monoclinic VO (vanadium monoxide) (C2/m) / r2SCAN+U / bulk modulus B: 184 GPa
CsFeMoO5 (P212121) / DFT-r2SCAN / bulk modulus B: 16 GPa
FeSb2 (Pnnm) / DFT-r2SCAN / bulk modulus B: 78 GPa [experiment: bulk modulus 84 GPa (orthorhombic marcasite-type, high-pressure compression experiment)]
tetragonal CuHg2AlS4 (I-4) / DFT-r2SCAN / bulk modulus B: 71 GPa